When ordered ZrS0.5Se1.25Te0.25 (P3m1) is calculated with r2SCAN+D3(BJ), the unit-cell parameter a is 3.775 Å, the length of lattice vector c is 24.72 Å, the crystallographic density Dx is 5.178 g cm⁻³, the mean nearest-neighbor separation is 2.664 Å, the minimum distance from Te to its nearest neighbors is 2.896 Å and the d_max from Te to its first coordination shell is 2.896 Å.

We ran DFT (PBEsol) on Mn5Ga (Cmmm) (+1% biaxial strain in the (001) plane) and found that its unit-cell parameter a is 3.855 Å, its cell parameter along the b axis is 9.246 Å, its length of lattice vector c is 3.784 Å, its crystallographic density Dx is 8.480 g cm⁻³, its mean nearest-neighbor separation is 2.378 Å and its minimum distance from Ga to its nearest neighbors is 2.510 Å.

When C4H12Si (Pnma) (at 8 GPa) is calculated with HSE06+D3, the unit-cell parameter a is 11.54 Å, the cell parameter along the b axis is 6.901 Å, the length of lattice vector c is 5.574 Å, the crystallographic density Dx is 1.321 g cm⁻³, the mean nearest-neighbor separation is 1.127 Å and the minimum distance from C to its nearest neighbors is 1.081 Å. Experiment gives C4H12Si (Pnma) a = 13.131, b = 8.198, c = 6.329 Å (single crystal, 100 K, single-crystal X-ray diffraction, on the paper's own axes).

When SrYLuF8 (C2) is calculated with HSE06 hybrid DFT, the unit-cell parameter a is 6.883 Å, the cell parameter along the b axis is 10.23 Å, the length of lattice vector c is 4.206 Å, the crystallographic density Dx is 5.757 g cm⁻³ and the mean nearest-neighbor separation is 2.271 Å.

We ran HSE06 hybrid DFT on LiAlO2 (I-42d) (I-4 order) and found that its unit-cell parameter a is 6.235 Å, its cell parameter along the b axis is 6.235 Å, its length of lattice vector c is 8.317 Å, its crystallographic density Dx is 2.708 g cm⁻³ and its mean nearest-neighbor separation is 1.823 Å. Measurements on LiAlO2 (phase not stated) find a density of 2.55 g/cm³.

When C10H12Cl2AgN4O2 (P-1) (at 1.5 GPa) is calculated with r2SCAN+D3(BJ), the unit-cell parameter a is 3.626 Å, the cell parameter along the b axis is 7.160 Å, the length of lattice vector c is 11.51 Å, the crystallographic density Dx is 2.242 g cm⁻³, the mean nearest-neighbor separation is 1.269 Å and the minimum distance from N to its nearest neighbors is 1.321 Å.

We ran DFT (PBEsol) on FeCoPd6 (P4/mmm) (at 5 GPa) and found that its unit-cell parameter a is 3.782 Å, its length of lattice vector c is 7.577 Å, its crystallographic density Dx is 11.54 g cm⁻³, its mean nearest-neighbor separation is 2.673 Å, its minimum distance from Co to its nearest neighbors is 2.673 Å and its d_max from Co to its first coordination shell is 2.674 Å.

We ran rVV10 on C12H36Br2P4Tc (I-42m) and found that its unit-cell parameter a is 9.389 Å, its length of lattice vector c is 11.95 Å, its crystallographic density Dx is 1.772 g cm⁻³, its mean nearest-neighbor separation is 1.231 Å, its minimum distance from H to its nearest neighbors is 1.094 Å and its d_max from H to its first coordination shell is 1.099 Å. Experimentally, it has a = 9.477, c = 12.123 Å (150 K, X-ray diffraction).

When SrCd2F6 (C2/m) is calculated with HSE06 hybrid DFT, the unit-cell parameter a is 11.57 Å, the cell parameter along the b axis is 4.209 Å, the length of lattice vector c is 7.630 Å, the crystallographic density Dx is 4.467 g cm⁻³, the mean nearest-neighbor separation is 2.230 Å and the lattice parameter β (conventional cell) is 121.4 °.

When Cd3MnS3Se (Amm2) is calculated with DFT (PBEsol), the unit-cell parameter a is 4.120 Å, the cell parameter along the b axis is 8.223 Å, the length of lattice vector c is 11.61 Å, the crystallographic density Dx is 4.792 g cm⁻³, the mean nearest-neighbor separation is 2.480 Å and the minimum distance from S to its nearest neighbors is 2.406 Å.

We ran r2SCAN meta-GGA on YIr2In (P63/mmc) and found that its unit-cell parameter a is 4.539 Å, its length of lattice vector c is 8.888 Å, its crystallographic density Dx is 12.32 g cm⁻³, its mean nearest-neighbor separation is 2.686 Å, its minimum distance from Ir to its nearest neighbors is 2.523 Å and its d_max from Ir to its first coordination shell is 3.249 Å.

When Pb7S5Se2 (C2/m) (-1.5% biaxial strain in the (001) plane) is calculated with HSE06 hybrid DFT, the unit-cell parameter a is 18.29 Å, the cell parameter along the b axis is 4.199 Å, the length of lattice vector c is 10.56 Å, the crystallographic density Dx is 7.803 g cm⁻³, the mean nearest-neighbor separation is 2.962 Å and the minimum distance from S to its nearest neighbors is 2.942 Å.

When BaSrNH (Cm) (-2% biaxial strain in the (010) plane) is calculated with r2SCAN meta-GGA, the unit-cell parameter a is 6.513 Å, the cell parameter along the b axis is 11.55 Å, the length of lattice vector c is 6.587 Å, the crystallographic density Dx is 4.825 g cm⁻³, the mean nearest-neighbor separation is 2.612 Å and the minimum distance from N to its nearest neighbors is 2.539 Å.

When IrCu6 (R-3m) (+1% uniaxial strain along [0001]) is calculated with r2SCAN meta-GGA, the unit-cell parameter a is 4.070 Å, the length of lattice vector c is 17.69 Å, the crystallographic density Dx is 11.26 g cm⁻³, the mean nearest-neighbor separation is 2.446 Å, the minimum distance from Ir to its nearest neighbors is 2.531 Å and the d_max from Ir to its first coordination shell is 2.859 Å.

When orthorhombic TaNi3 is calculated with r2SCAN meta-GGA, the unit-cell parameter a is 4.211 Å, the cell parameter along the b axis is 5.063 Å, the length of lattice vector c is 4.509 Å, the crystallographic density Dx is 12.33 g cm⁻³, the mean nearest-neighbor separation is 2.505 Å and the minimum distance from Ta to its nearest neighbors is 2.536 Å. In experiments on it, a = 4.25, b = 5.114, c = 4.542 Å (diffraction, on the paper's own axes).

When ordered In0.2Al0.8P0.8As0.2 (Imm2) is calculated with r2SCAN meta-GGA, the unit-cell parameter a is 3.949 Å, the cell parameter along the b axis is 3.959 Å, the length of lattice vector c is 28.01 Å, the crystallographic density Dx is 3.197 g cm⁻³ and the mean nearest-neighbor separation is 2.403 Å.

When HfNbS3Te (P3m1) (+1.5% uniaxial strain along [1-100]) is calculated with r2SCAN+rVV10, the unit-cell parameter a is 3.608 Å, the length of lattice vector c is 12.25 Å, the crystallographic density Dx is 6.007 g cm⁻³, the mean nearest-neighbor separation is 2.566 Å, the minimum distance from Hf to its nearest neighbors is 2.490 Å and the d_max from Hf to its first coordination shell is 2.493 Å.

When ordered Ba1.5Ca0.5RhO4 (P-3m1) is calculated with r2SCAN meta-GGA, the unit-cell parameter a is 5.826 Å, the length of lattice vector c is 7.852 Å, the crystallographic density Dx is 5.654 g cm⁻³ and the mean nearest-neighbor separation is 2.091 Å.

When Ta2NbW8 (C2/m) (at 3 GPa) is calculated with r2SCAN meta-GGA, the unit-cell parameter a is 16.28 Å, the cell parameter along the b axis is 3.185 Å, the length of lattice vector c is 7.149 Å, the crystallographic density Dx is 17.89 g cm⁻³, the mean nearest-neighbor separation is 2.747 Å and the minimum distance from W to its nearest neighbors is 2.741 Å.

We ran DFT (PBEsol) on Fe3Co2Al3 (R3m) (at 3 GPa) and found that its unit-cell parameter a is 3.954 Å, its length of lattice vector c is 19.44 Å, its crystallographic density Dx is 6.933 g cm⁻³, its mean nearest-neighbor separation is 2.399 Å, its minimum distance from Al to its nearest neighbors is 2.389 Å and its d_max from Al to its first coordination shell is 2.804 Å.

When Fe2YO (Imma) is calculated with DFT (PBEsol), the unit-cell parameter a is 4.876 Å, the cell parameter along the b axis is 6.986 Å, the length of lattice vector c is 6.524 Å, the crystallographic density Dx is 6.473 g cm⁻³, the mean nearest-neighbor separation is 1.999 Å and the minimum distance from O to its nearest neighbors is 1.751 Å.

When HfSnPtTe6 (P3m1) (at 3 GPa) is calculated with r2SCAN+D3(BJ), the unit-cell parameter a is 3.999 Å, the length of lattice vector c is 17.76 Å, the crystallographic density Dx is 8.490 g cm⁻³, the mean nearest-neighbor separation is 2.815 Å, the minimum distance from Pt to its nearest neighbors is 2.670 Å and the d_max from Pt to its first coordination shell is 2.677 Å.

We ran r2SCAN meta-GGA on FeCo3Ni4 (Immm) (-0.8% biaxial strain in the (100) plane) and found that its unit-cell parameter a is 3.520 Å, its cell parameter along the b axis is 3.529 Å, its length of lattice vector c is 13.79 Å, its crystallographic density Dx is 9.063 g cm⁻³, its mean nearest-neighbor separation is 2.448 Å and its minimum distance from Co to its nearest neighbors is 2.458 Å.

When Sr2HfPtO6 (Fm-3m) (at 10 GPa) is calculated with HSE06 hybrid DFT, the unit-cell parameter a is 7.903 Å, the crystallographic density Dx is 8.678 g cm⁻³, the mean nearest-neighbor separation is 2.125 Å, the minimum distance from O to its nearest neighbors is 1.952 Å, the d_max from O to its first coordination shell is 1.999 Å and the volume change is -4.599 %.

When Ca2CrO4 (I4/mmm) (spins ferromagnetic) is calculated with DFT (PBEsol), the unit-cell parameter a is 3.666 Å, the length of lattice vector c is 11.91 Å, the crystallographic density Dx is 4.070 g cm⁻³ and the mean nearest-neighbor separation is 1.986 Å.

When Nb2NiAl3 (P63/mmc) is calculated with r2SCAN meta-GGA, the unit-cell parameter a is 5.122 Å, the length of lattice vector c is 7.787 Å, the crystallographic density Dx is 6.108 g cm⁻³, the mean nearest-neighbor separation is 2.569 Å, the minimum distance from Ni to its nearest neighbors is 2.450 Å and the d_max from Ni to its first coordination shell is 2.450 Å.

We ran HSE06+D3 on C9H7N3OS (P-1) and found that its unit-cell parameter a is 6.627 Å, its cell parameter along the b axis is 8.073 Å, its length of lattice vector c is 9.290 Å, its crystallographic density Dx is 1.518 g cm⁻³ and its mean nearest-neighbor separation is 1.178 Å. Experimentally, it has a = 6.677, b = 8.191, c = 9.319 Å (single crystal, 298 K, single-crystal X-ray diffraction, on the paper's own axes).

We ran r2SCAN meta-GGA on Ni3Ag3Sn2 (P4mm) (-3.6% biaxial strain in the (001) plane) and found that its unit-cell parameter a is 3.949 Å, its length of lattice vector c is 7.975 Å, its crystallographic density Dx is 9.843 g cm⁻³, its mean nearest-neighbor separation is 2.656 Å, its minimum distance from Ag to its nearest neighbors is 2.780 Å and its d_max from Ag to its first coordination shell is 3.165 Å.

When K2CdSiTe4 (Fmm2) (+2.25% biaxial strain in the (010) plane) is calculated with HSE06 hybrid DFT, the unit-cell parameter a is 12.51 Å, the cell parameter along the b axis is 12.19 Å, the length of lattice vector c is 22.00 Å, the crystallographic density Dx is 4.331 g cm⁻³, the mean nearest-neighbor separation is 2.869 Å and the minimum distance from K to its nearest neighbors is 3.565 Å.

When Ag2HgSiS4 (Pmn21) (-3% biaxial strain in the (001) plane) is calculated with HSE06 hybrid DFT, the unit-cell parameter a is 7.469 Å, the cell parameter along the b axis is 6.861 Å, the length of lattice vector c is 6.797 Å, the crystallographic density Dx is 5.460 g cm⁻³, the mean nearest-neighbor separation is 2.267 Å and the minimum distance from Si to its nearest neighbors is 2.115 Å.

We ran r2SCAN meta-GGA on SnGe9Si2 (P-4m2) and found that its unit-cell parameter a is 4.033 Å, its length of lattice vector c is 17.14 Å, its crystallographic density Dx is 4.935 g cm⁻³ and its mean nearest-neighbor separation is 2.457 Å.

When PbSnTe2 (P4/mmm) is calculated with r2SCAN meta-GGA, the unit-cell parameter a is 4.566 Å, the length of lattice vector c is 6.455 Å, the crystallographic density Dx is 7.170 g cm⁻³ and the mean nearest-neighbor separation is 3.228 Å.